HoAu3 (Pmmn) | r2SCAN+D3 | lattice constant a 4.963 Å | lattice constant b 6.065 Å | lattice constant c 5.079 Å [experiment: a = 4.966, b = 6.06, c = 5.086 Å (diffraction, on the paper's own axes)]
Ba3Sr2Ti5O15 (C2/m), r2SCAN-optimized structure | B3LYP | calculated band gap 3.58 eV [experiment: Ba0.6Sr0.4TiO3 (alloy, Pm-3m): optical gap = 3.1 eV (ceramic, UV-vis absorption)]
tetragonal bismuth oxybromide | revPBE (remark: it relaxed far from the starting structure) | energy of formation -1.03 eV per atom [experiment: formation enthalpy = -297 kJ/mol]
CsYZnSe3 (Cmcm) | r2SCAN+rVV10 | cohesive energy 4.15 eV per atom
CeNiC2 (Amm2) | PBE, Reuss's bound, as under hydrostatic pressure | bulk modulus 135 GPa
Ca3Al2Si3O12 (Ia-3d) | HSEsol | bulk modulus 176 GPa [experiment: bulk modulus = 168 GPa (grossular, powder, static compression XRD)]
Pd2ZrGa (Fm-3m) | HSE06 | lattice constant a 6.409 Å [experiment: a = 6.375 Å (polycrystal, powder XRD)]
Na3WO4Cl (P4/nmm) | PBE0 | calculated least direct gap 7.03 eV
BaTi5O11 (barium pentatitanate) (P2_1/c) | r2SCAN+D3 | electronic permittivity 5.43
BaFeSi4O10 (P4/ncc) | r2SCAN0 | calculated band gap 5.32 eV
vacancy-ordered double perovskite Rb2SnBr6 (Fm-3m) | r2SCAN | volume 34.7 Å³ per atom
zinc-blende InP (F-43m) | LDA | bulk modulus 71 GPa [experiment: bulk modulus = 72.47 GPa]
ZnSc2S4 thiospinel | PBEsol | calculated band gap 0.38 eV [experiment: band gap = 2.07 eV (powder, diffuse reflectance)]
rock-salt BaSe (Fm-3m) | optB86b-vdW | volume 35.8 Å³ per atom [experiment: volume = 35.94 Å³/atom (diffraction)]
γ-bismuth tungstate | PBEsol | lattice constant a 5.459 Å | lattice constant b 16.534 Å | lattice constant c 5.464 Å [experiment: a = 5.441, b = 16.44, c = 5.47 Å (298 K, powder XRD, on the paper's own axes)]
orthorhombic I (Cmce) | MS2 | volume 44.8 Å³ per atom [experiment: volume = 41.15 Å³/atom (100 K, diffraction)]
manganosite (manganese(II) oxide) | vdW-DF-cx (remark: the mean of the levels into which its lower symmetry splits it) | TO phonon at Γ 167 cm⁻¹ [experiment: zone-centre TO phonon = 268 cm⁻¹ (298 K, infrared absorption)]
AgPd(IO3)3 (P-1) | r2SCAN+D4 | volume 15.3 Å³ per atom [experiment: volume = 15.61 Å³/atom (173 K, diffraction)]
tetragonal thallium monoselenide, r2SCAN+rVV10 optimized structure | PBEsol-1/2 | calculated least direct gap 1.07 eV [experiment: smallest direct gap = 1.05 eV (along c, polarised optical measurement)]
Ga4SnSe7 (Pc) | rVV10 | lattice constant a 7.738 Å | lattice constant b 6.786 Å | lattice constant c 13.277 Å | cell angle β 107.12 degrees [experiment: a = 7.577, b = 6.666, c = 13.023 Å (293 K, X-ray diffraction, on the paper's own axes)]
skutterudite rhodium triarsenide | HSE06 | isotropic shear modulus 88.2 GPa | isotropic Young's modulus 217 GPa | isotropic Poisson's ratio 0.232 | elastic constant C11 261 GPa | elastic constant C12 72.1 GPa | elastic constant C13 72.1 GPa
cubic perovskite thallium manganese chloride | r2SCAN | elastic constant C66 18.2 GPa
Nd2Te3 (neodymium(III) telluride) (Pnma) | LDA | volume 30.5 Å³ per atom [experiment: volume = 31.72 Å³/atom (153 K, diffraction)]
Lu5In3 (P6_3/mcm) | LAK | volume 28.1 Å³ per atom
NaInSe2 (R-3m), r2SCAN-optimized structure | evGW0 | calculated least direct gap 2.56 eV
iridarsenite (IrAs2) (P21/c) | PBE0 | calculated least direct gap 2.23 eV
K3SbS4 (potassium thioantimonate) (Cmc2_1) | RPBE | calculated band gap 2.21 eV
RbOs2O6 β-pyrochlore | vdW-DF2 | lattice constant a 10.363 Å [experiment: a = 10.114 Å (β-pyrochlore)]
jalpaite Ag3CuS2 | PBE | lattice constant a 8.909 Å | lattice constant c 11.647 Å [experiment: a = 8.648, c = 11.788 Å (tetragonal jalpaite, powder, 300 K, diffraction)]
FeB-type YPt | RPBE | volume 22.9 Å³ per atom
Ti4Ni2O (Fd-3m) | PBE0 | net moment 0.59 μB per atom
K4Ge(P2S6)2 (C2/c) | PBE+D3 | energy of formation -0.71 eV per atom